Calculated properties

Q: What does r2SCAN+SOC give for chalcopyrite-type ZnSiP2?
A: The formation enthalpy is -0.40 eV per atom.
In the lab, it shows a formation enthalpy of -123.9 kJ/mol.

Task: estimate the PET-MAD-S 1.6 (machine-learned potential) result for InP (+1.6% uniaxial strain along [110]).
Answer: isotropic average of the lattice thermal conductivity tensor at 300 K 70.20 W/m·K and average lattice thermal conductivity of the isotopically pure crystal at 300 K 70.83 W/m·K
As measured, unstrained InP (cubic, F-43m) has a thermal conductivity of 70 W/(m K).

Task: estimate the PET-OMat-S (machine-learned potential) result for o-HfO2 (No. 29).
Answer: isotropic average of the lattice thermal conductivity tensor at 300 K 8.178 W/m·K and average lattice thermal conductivity of the isotopically pure crystal at 300 K 8.200 W/m·K
In the lab, HfO2 (phase not stated) shows a thermal conductivity of 1.1 W/(m K) (298 K).

Q: What does r2SCAN meta-GGA give for orthorhombic Hf2Mo2CN2 (No. 44) (on the lattice of Hf2Nb2CN2) (remark: without LO-TO splitting)?
A: The highest-frequency Γ mode without LO–TO splitting is 589 1/cm.

Q: What does DFT (PBEsol) give for monoclinic La2Lu2S4TeSe (No. 5)?
A: The formation enthalpy is -1.92 eV per atom.

Task: estimate the DFT (PBEsol) result for hexagonal close-packed Sr.
Answer: density of states within about 0.2 eV of the Fermi energy 1.548 states/eV per atom, mean Fermi velocity ⟨v_F⟩ 2.306 10⁵ m/s, G_VRH 6.73 GPa, VRH Young's modulus 17.01 GPa, C11 21.19 GPa and C12 10.53 GPa
When Sr (Fm-3m) is measured, the shear modulus is 6.08 GPa. When Sr (α (A1), Fm-3m) is measured, the Young's modulus is 15.7 GPa (298 K).

Q: What does HSE06 hybrid DFT give for cubic Ta2CrCu (No. 225)?
A: The calculated E_g is 0.00 eV.

Q: What does PET-OMat-S+D3(BJ) (machine-learned potential) give for monoclinic RbKSb2S4 (No. 5) (-0.8% biaxial strain in the (001) plane)?
A: The V/N is 29.6 Å³/atom.

Task: estimate the PET-OMAD-S (machine-learned potential) result for In3Al3P5As (P3m1).
Answer: lowest optical-branch frequency at the BZ center (negative for an imaginary mode) 34.60 1/cm, isotropic average of the lattice thermal conductivity tensor at 300 K 17.50 W/m·K, lattice thermal conductivity κ_⊥ (normal to c) at 300 K 21.54 W/m·K, κ_L,c(300 K) 9.425 W/m·K and average lattice thermal conductivity of the isotopically pure crystal at 300 K 17.53 W/m·K

Q: What does PET-OMat-S (machine-learned potential) give for tetragonal Pd2AuCu3 (No. 123)?
A: The C11 is 149.9 GPa, the C12 is 151.1 GPa, the C13 is 138.2 GPa, the C33 is 179.8 GPa and the C44 is 82.89 GPa.

Q: What does DFT (PBEsol) give for Ca2LaNbO6 (R-3)?
A: The hole conductivity effective mass (directional harmonic mean) is 2.801 m₀, the G_VRH is 61.59 GPa, the VRH Young's modulus is 159.6 GPa, the C11 is 243.5 GPa and the C12 is 112.7 GPa.

Q: What does DFT (PBEsol) give for rhombohedral ordered AlAs0.5Sb0.5 (No. 160)?
A: The formation enthalpy is -0.24 eV per atom.

Q: What does r2SCAN+SOC give for Cu2GaBSe4 (I-4)?
A: The CBM effective mass is 0.13 m₀.

Q: What does r2SCAN meta-GGA give for trigonal CoNi3Mn2 (No. 156)?
A: The formation enthalpy is 0.09 eV per atom.

Q: What does r2SCAN meta-GGA give for trigonal ordered MgS0.5Te0.5 (No. 156) (at 2 GPa)?
A: The lattice parameter a is 4.229 Å, the lattice parameter c is 6.878 Å, the mass density is 3.246 g/cm3, the average nearest-neighbor distance is 2.506 Å, the distance from sulfur to the closest atom in its first coordination shell is 2.415 Å and the longest S bond length in the first coordination shell is 2.510 Å.

Q: What does HSE06 hybrid DFT give for cubic VMo (No. 227)?
A: The V/N is 14.1 Å³/atom.

Q: What does DFT (PBEsol) give for monoclinic Cs3RbPd2Te4 (No. 5) (at 2 GPa)?
A: The lowest optical-branch frequency at the BZ center (negative for an imaginary mode) is 34.48 1/cm.

Q: What does r2SCAN+rVV10 give for orthorhombic Cr2InGaO8 (No. 44) (on the lattice of Mo2InGaO8)?
A: The net magnetization is 0.17 μ_B/atom.

Task: estimate the PET-OMat-S (machine-learned potential) result for rhombohedral KReCl6 (No. 148) (remark: doubtful: it relaxed to a cell whose proportions differ from the given one's by over 8%; without LO-TO splitting).
Answer: highest-frequency Γ mode without LO–TO splitting 362 1/cm

Task: estimate the HSE06 hybrid DFT result for BiNbO4 (Cmc21) (+2% biaxial strain in the (001) plane).
Answer: calculated direct gap E_g,dir 3.819 eV
Experimentally, unstrained BiNbO4 (P-1) has a band gap of 3.36 eV (powder, diffuse reflectance).

Task: estimate the WC result for cubic Li3Tl (No. 225) (+1% biaxial strain in the (111) plane).
Answer: density of states within about 0.2 eV of the Fermi energy 0.395 states/eV per atom and mean Fermi velocity ⟨v_F⟩ 8.393 10⁵ m/s

Task: estimate the DFT (PBEsol) result for A15 Nb3Ir.
Answer: K_0 239 GPa

Q: What does DFT-LDA give for monoclinic Ta2Nb2Pt (No. 8)?
A: The calculated E_g is 0.00 eV.

Task: estimate the HISS result for monoclinic In2Sb2Te5Se (No. 6) (remark: doubtful).
Answer: calculated E_g 0.42 eV